Computed values

Ga$_{4}$AlP$_{4}$As [Imm2] by PBEsol → longest Al bond length in the first coordination shell 2.428 Å
zirconium(IV) bromide (ZrBr$_{4}$) [P2/c] by PBE+D3(BJ) → theoretical density 4.222 g cm⁻³, mean nearest-neighbor separation 2.553 Å, lattice constant a 6.683 Å, cell length b 7.805 Å, c lattice constant 6.534 Å, angle between the a and c axes of the conventional cell 108.5 °; vs expt.: ZrBr4 (cubic, Pa-3): density = 3.98 g/cm³ (298 K)
calcite-type gallium orthoborate, under biaxial strain of +2.4% in the (0001) plane by PET-MAD-S 1.6 (machine-learned potential) → average volume per atom 8.9 Å³/atom; vs expt.: unstrained GaBO3 (R-3c): volume = 8.53 Å³/atom (100 K, diffraction)
ScLuAl$_{2}$O$_{6}$ [P2$_{1}$/c] by PBEsol → average volume per atom 10.9 Å³/atom
Ti$_{2}$NbCo$_{8}$Cu [Pmm2], under biaxial strain of -1% in the (001) plane by MS2 → mean density of states in a window of roughly ±0.4 eV centred on E$_{F}$ 1.231 states/eV per atom
ReMoSe$_{4}$ [P$\bar{6}$m2] by rev-vdW-DF2 → mean density of states in a window of roughly ±0.2 eV centred on E$_{F}$ 0.595 states/eV per atom, DOS spin polarization near E$_{F}$ 9.55 %, maximum local spin moment 0.286 Bohr magnetons
α-CsCl [Pm-3m], at 0.5 GPa by GW (G0W0@LDA) → calculated VBM–CBM gap 7.92 eV; vs expt.: CsCl (Pm-3m) at ambient pressure: band gap = 8.3 eV
ordered Si$_{0.5}$Sn$_{0.5}$ [P3m1] by SevenNet-l3i5 (machine-learned potential) → elastic stiffness coefficient c$_{44}$ 19.50 GPa, isotropic Poisson ratio (VRH) 0.329, empirical Vickers hardness estimate 3.307 GPa, polycrystalline longitudinal elastic wave velocity v$_{l}$ 4.408 km s⁻¹, polycrystalline transverse sound velocity 2.227 km s⁻¹, θ$_{D}$ from elastic constants 246.0 K
Rh$_{3}$Pb$_{2}$Se$_{2}$ [R$\bar{3}$m] by PBE → mean density of states in a window of roughly ±0.2 eV centred on E$_{F}$ 0.468 states/eV per atom
CuInSn$_{2}$ [P$\bar{6}$m2] by MACE-MPA-0 (machine-learned potential) → average volume per atom 24.4 Å³/atom
Ta$_{6}$CN$_{2}$ [C2/m], under biaxial strain of +2.4% in the (001) plane by r2SCAN → mean density of states in a window of roughly ±0.2 eV centred on E$_{F}$ 0.414 states/eV per atom, E$_{strained}$ − E$_{unstrained}$ 18.06 meV atom⁻¹, mean in-plane stress σ$_{∥}$ (positive = tensile) 8.652 GPa
Nb2TiVO8 [C2/m] by r²SCAN+rVV10 (remark: doubtful: it includes the strain energy of another functional's geometry) → E$_{form}$ -3.03 eV atom⁻¹
Ni2Al5 [P63/mmc] by SevenNet-l3i5 (machine-learned potential) → lowest zone-center optical phonon frequency (negative if imaginary) 79.82 1/cm
niningerite (magnesium monosulfide) by PBEsol → calculated minimum direct band gap 3.706 eV
T′-phase neodymium copper oxide, under biaxial strain of -3% in the (001) plane by PBE → lattice constant a 3.832 Å, c lattice constant 12.20 Å, theoretical density 7.716 g cm⁻³, mean nearest-neighbor separation 2.134 Å, minimum first-shell distance around Cu 1.916 Å, longest Cu bond length in the first coordination shell 1.916 Å; vs expt.: unstrained Nd2CuO4 (Nd2CuO4 type, I4/mmm): a = 3.945, c = 12.171 Å (X-ray diffraction); unstrained Nd2CuO4 (tetragonal, I4/mmm): density = 7.3 g/cm³
SnGeSSe$_{3}$ [P3m1] by r²SCAN+D3(BJ) → E$_{form}$ -0.32 eV atom⁻¹
LiAg$_{2}$Bi [Fm$\bar{3}$m] by PBEsol (remark: doubtful) → mean density of states in a window of roughly ±0.2 eV centred on E$_{F}$ 0.175 states/eV per atom
YSc2GaN4 [C2/m], -3.6% uniaxial strain along [001] by r2SCAN → m$_{h}$* (harmonic average over directions) 0.321 m_0
PbSnI$_{6}$, nanosheet, isotropic in-plane strain of +1.2% by LDA → ionization energy 6.40 eV
Cs$_{2}$Pb$_{2}$Cl$_{3}$Br$_{3}$ [P4mm] by PBEsol → calculated VBM–CBM gap 1.73 eV; vs expt.: CsPbBr1.5Cl1.5 (alloy, Pnma): band gap = 2.6 eV (diffuse reflectance)
4H-zinc monosulfide, +1.5% biaxial strain in (0001), no Poisson relaxation by LDA (remark: doubtful) → E$_{strained}$ − E$_{unstrained}$ 4.724 meV atom⁻¹
ordered Ga$_{1.5}$Al$_{0.5}$O$_{3}$ [Cm], under biaxial strain of -1% in the (010) plane by PBEsol → E$_{strained}$ − E$_{unstrained}$ 2.672 meV atom⁻¹, mean in-plane stress σ$_{∥}$ (positive = tensile) -3.887 GPa
scacchite (manganous chloride) [R$\bar{3}$m] by LDA (VWN) (remark: not the ground state) → magnetic moment per atom 1.67 μ_B/atom
NaSb2 [Fd-3m] by PET-OMAD-S (machine-learned potential) → B$_{0}$ 39 GPa